Simulation summary

* Cu5ScO4 (Pc): r2SCAN crystal density 6.18 g/cm³, energy relative to competing phases 63 meV per atom, atomization energy per atom 4.77 eV atom⁻¹, DOS at EF 0.16 per eV per atom
* Al1 C1 Hf1 (No. 51): r2SCAN average volume per atom 13.7 Å^3/atom
* Bi1 Fe1 Ni2 (No. 2): r²SCAN+rVV10 average volume per atom 16.7 Å^3/atom
* MgZn2Be2Te5 (I-42d): r²SCAN+rVV10 formation energy per atom -0.58 eV atom⁻¹
* Hf1 S1 Se2 (No. 11): HSE06 computed minimum direct energy gap 1.27 eV
* In2 Sb1 Se5 (No. 12): r²SCAN+rVV10 average volume per atom 28.4 Å^3/atom
* LuVRu4Sn2 (P4/mmm): r2SCAN average volume per atom 15.9 Å^3/atom
* Ir1 O4 Ti1 (No. 65): r2SCAN formation energy per atom -2.07 eV atom⁻¹
* FeSeF7 (C2): r²SCAN+U+rVV10 formation energy per atom -2.17 eV atom⁻¹
* Mg3 O2 S1 (No. 71): r²SCAN+rVV10 net magnetic moment μ 0.00 μ_B/atom
* diiron nickel tetraoxide (NiFe2O4) (No. 51): r²SCAN+U computed minimum direct energy gap 1.61 eV
* Cs2 H3 O8 P1 Se1 (No. 14): HSE06 computed minimum direct energy gap 6.51 eV
* wurtzite zinc monoselenide, light: 520, lifetime: 1, gap: HSE06, bands: semilocal: AMSET (on r²SCAN's bands) μe in the photovoltaic cell 458.1 cm²/(V s), hole drift mobility in the PV cell 29.1 cm²/(V s)
* AgCuTh2N2Te2 (P-4m2), (101) surface: r2SCAN surface energy γ 0.77 J m-2
* Mg2SnPBr3 (P-3m1): r²SCAN+rVV10 formation energy per atom -1.18 eV atom⁻¹
* NiAs-type manganous oxide (No. 194): r²SCAN+U maximum magnetic moment on an individual atom 4.23 Bohr magnetons, magnetisation μ0M 0.00 T, energy gain of the FM state over the most stable alternative spin configuration -130 meV per magnetic atom; vs experiment: MnO (rocksalt with rhombohedral distortion below the Neel temperature, Fm-3m): ordered moment 4.892 μB (for Mn)